| crystal | space group | case | functional | remark | result | experimental value |
|---|---|---|---|---|---|---|
| rock-salt YN | Fm-3m | - | optB88-vdW | - | volume 14.7 Å³/atom | volume = 14.50 Å³/atom (diffraction) |
| TiTe2 | - | free-standing 2D crystal | DFT (PBEsol) | - | mean distance to the nearest neighbour 2.744 Å; height between the outermost atoms 3.496 Å; lattice constant a 3.679 Å; lattice constant b 6.336 Å; mean distance from the Ti site to its 6 nearest neighbours 2.746 Å | - |
| CsCl-type HfOs | - | biaxial ε_∥ = -2%, (111) plane | rev-vdW-DF2 | without LO-TO splitting | highest zone-center phonon frequency 169 cm-1 | - |
| BaAl4 | I4/mmm, #139 | - | optB88-vdW | - | density of states within about 0.2 eV of the Fermi level 0.260 states/eV per atom | - |